{"compound": "Fe₂RhAl₄", "space_group": "#10", "method": "r2SCAN", "elastic constant C11 [GPa]": 291, "elastic constant C12 [GPa]": 43.9, "elastic constant C13 [GPa]": 82.1, "elastic constant C22 [GPa]": 273, "elastic constant C23 [GPa]": 57.5, "elastic constant C33 [GPa]": 264}
{"compound": "Cs₂PaI₂Cl₄", "space_group": "#139", "method": "r2SCAN+rVV10", "ΔHf [eV atom⁻¹]": -2.1}
{"compound": "ZrTiSb", "space_group": "#62", "method": "r2SCAN", "largest sphere-integrated spin magnetic moment [μ_B]": 0.67, "altermagnetic stabilisation energy, min E_other − min EAM [meV per magnetic atom]": -24}
{"compound": "YRh₅Sb₂", "space_group": "#71", "method": "r2SCAN", "ε2 at 0.5 eV excluding the intraband (Drude) term": 71, "ε2 at 0.75 eV excluding the intraband (Drude) term": 37, "ε2 at 1 eV excluding the intraband (Drude) term": 33, "ε2 at 1.25 eV excluding the intraband (Drude) term": 35, "ε2 at 1.5 eV excluding the intraband (Drude) term": 35, "ε2 at 2 eV excluding the intraband (Drude) term": 27}
{"compound": "Nb₄SnC₂Sb", "space_group": "#187", "method": "r2SCAN", "size of the Sb NMR quadrupolar coupling CQ [MHz]": 225, "highest nuclear quadrupole resonance frequency of antimony [MHz]": 67.5}
{"compound": "Cs₂CaTa₆Cl₁₈", "space_group": "#148", "method": "r2SCAN", "convex hull distance ΔE_hull [meV per atom]": 0.0, "cohesive energy (E_coh) [eV atom⁻¹]": 4.57, "ρ_calc [g/cc]": 4.97, "ΔEf with SOC [eV atom⁻¹]": -1.807}
{"compound": "LaIn₂AlS₆", "space_group": "#15", "method": "r2SCAN+rVV10", "5d-projected electron count per La site in the occupied bands": 1.6, "4f-projected electron count per La site in the occupied bands": 0.2, "centroid of the occupied La 4f PDOS (E_VBM = 0) [eV]": -1.52, "5s-projected electron count per In site in the occupied bands": 0.9, "centroid of the occupied In 5s PDOS (E_VBM = 0) [eV]": -6.29, "5p-projected electron count per In site in the occupied bands": 1.5}
{"compound": "Li₃CmS₃", "space_group": "#148", "method": "r2SCAN", "average Bader charge of Li [e]": 0.88, "average Bader charge of Cm [e]": 1.85, "average Bader charge of S [e]": -1.50}
{"compound": "AgAsSe₂", "space_group": "#156", "method": "r2SCAN+rVV10", "Ag-site Vzz [×10²¹ V/m²]": 0.88, "(Vxx − Vyy)/Vzz at the Ag site": 0.00, "As-site Vzz [×10²¹ V/m²]": -11.9, "(Vxx − Vyy)/Vzz at the As site": 0.00, "size of the As NMR quadrupolar coupling CQ [MHz]": 89.6, "highest nuclear quadrupole resonance frequency of arsenic [MHz]": 44.8}
{"compound": "TiIrGe", "space_group": "#62", "method": "r2SCAN", "shear modulus G [GPa]": 81.8, "tensile modulus [GPa]": 217, "ν": 0.32, "ρ_calc [g/cc]": 11.4, "bulk modulus (K) [GPa]": 202, "universal anisotropic index": 0.13}
{"compound": "CoInZrS3", "space_group": "Cmcm", "method": "r2SCAN", "average Bader charge of Co [e]": 0.60, "average Bader charge of In [e]": 0.77, "average Bader charge of Zr [e]": 2.08, "average Bader charge of S [e]": -1.15}
{"compound": "Sr₅Si₃F", "space_group": "#140", "method": "r2SCAN", "shear modulus G [GPa]": 26.8, "tensile modulus [GPa]": 65.3, "ν": 0.22, "ρ_calc [g/cc]": 3.51, "bulk modulus (K) [GPa]": 38.8, "universal anisotropic index": 0.17}
{"compound": "ScV2O6", "space_group": "Cm", "method": "r2SCAN+U", "DOS effective mass md* of the conduction band [m_0]": 7.5, "CB effective density of states at 300 K [per cm³]": 5.2e+20, "energy difference from the first conduction band to the next with the same spin [eV]": 0.57, "opposite-spin CB edge relative to the overall CB minimum [eV]": 0.07, "effective mass of holes [m_0]": 13, "effective hole mass for density of states calculations [m_0]": 11}
{"compound": "Hf2Cu2Ga", "space_group": "P4/mbm", "method": "r2SCAN", "minimum Cu–Cu interatomic distance [Å]": 2.41, "Cu–Ga nearest-neighbor distance [Å]": 2.55, "Hf–Cu nearest-neighbor distance [Å]": 2.67}
{"compound": "Ba₂Se₃", "space_group": "#109", "method": "r2SCAN+rVV10", "bulk modulus K [GPa]": 35}
{"compound": "V₃W", "space_group": "#71", "method": "r2SCAN", "N(EF) with SOC [per eV per atom]": 1.26, "cohesive energy per atom with spin-orbit coupling (SOC) [eV atom⁻¹]": 5.41}
{"compound": "SrIrGaAl₃", "space_group": "#51", "method": "r2SCAN", "5d-projected electron count per Ir site in the occupied bands": 8.2, "centre of gravity of the occupied Ir 5d states with respect to the Fermi energy [eV]": -3.37, "4s-projected electron count per Ga site in the occupied bands": 1.1, "centre of gravity of the occupied Ga 4s states with respect to the Fermi energy [eV]": -6.28, "4p-projected electron count per Ga site in the occupied bands": 2.4, "centre of gravity of the occupied Ga 4p states with respect to the Fermi energy [eV]": -3.24}
{"compound": "La₂Mo₃O₁₂", "space_group": "#113", "experiment": "La2Mo3O12 (crystalline La2Mo3O12 with isolated MoO4 tetrahedra, C2/c): band gap = 3.6 eV (powder, diffuse reflectance)", "method": "HSE06", "calculated smallest direct gap [eV]": 5.21, "calculated energy gap including spin-orbit interaction [eV]": 5.20}
{"compound": "Ca₂Pd₃P₄", "space_group": "#139", "method": "r2SCAN", "calculated band-gap energy [eV]": 0.0}
{"compound": "Ba₂CeGeO₆", "space_group": "#225", "method": "r2SCAN", "V/N [A^3/atom]": 14}
{"compound": "Ti₂NiZn₂", "space_group": "#129", "method": "r2SCAN", "Ni–Zn nearest-neighbor distance [Å]": 2.51, "Ti–Ni nearest-neighbor distance [Å]": 2.54, "minimum Zn–Zn interatomic distance [Å]": 2.62, "Ti–Zn nearest-neighbor distance [Å]": 2.74}
{"compound": "SeI3", "space_group": "C2/m", "method": "r2SCAN + SOC", "spin splitting of the valence band [meV]": 0.00, "valence-band linear Rashba/Dresselhaus spin-splitting coefficient [eV Å]": 0.00, "magnitude of the conduction-band spin splitting [meV]": 0.00, "coefficient α of the linear-in-k spin splitting in the conduction band [eV Å]": 0.00}
{"compound": "Sb2PoSe2", "space_group": "R3m", "method": "r2SCAN+rVV10", "DOS effective mass md* of the conduction band [m_0]": 1.0, "CB effective density of states at 300 K [per cm³]": 2.5e+19, "CB1–CB2 separation [eV]": 0.40, "effective mass of holes [m_0]": 0.23, "effective mass of holes within the layers [m_0]": 0.23, "effective hole mass for density of states calculations [m_0]": 1.1}
{"compound": "RbCdCrF₆", "space_group": "#74", "method": "r2SCAN+U shifted to the HSE06 gap", "index of refraction for a-polarized light (589 nm)": 1.50, "refractive index along the b axis at 589 nm": 1.52, "refractive index along the c axis at 589 nm": 1.52}
{"compound": "MoRuRhIr", "space_group": "#47", "method": "r2SCAN", "ε2 at 3 eV excluding the intraband (Drude) term": 30, "ε2 at 5 eV excluding the intraband (Drude) term": 7.7}
{"compound": "Mn₂NbSe₆", "space_group": "#12", "method": "r2SCAN+rVV10", "elastic constant C46 [GPa]": 5.0}
{"compound": "LiNiAsO₄", "space_group": "#74", "method": "r2SCAN+U", "net magnetic moment μ [μB per atom]": 0.0}
{"compound": "C₁₈H₁₁ClN₂S", "space_group": "#2", "method": "r2SCAN+rVV10", "size of the Cl NMR quadrupolar coupling CQ [MHz]": 67.4, "highest nuclear quadrupole resonance frequency of chlorine [MHz]": 33.8}
{"compound": "ErCuP2", "space_group": "Pnma", "method": "r2SCAN", "bulk modulus K [GPa]": 109}
{"compound": "ScMg2Pt2", "space_group": "Pmmn", "method": "r2SCAN", "real relative permittivity (n² − k²) at 633 nm": -9.8, "imaginary dielectric function ε2(633 nm)": 13}
{"compound": "Hf2Ni2Be15", "space_group": "R-3m", "method": "r2SCAN", "N(EF) with SOC [per eV per atom]": 0.28, "cohesive energy per atom with spin-orbit coupling (SOC) [eV atom⁻¹]": 4.41}
{"compound": "Ni7SbP2", "space_group": "I4/mmm", "method": "r2SCAN", "average volume of nickel atoms by Bader partitioning [Å³]": 11.0, "average volume of antimony atoms by Bader partitioning [Å³]": 16.7, "average volume of phosphorus atoms by Bader partitioning [Å³]": 13.1}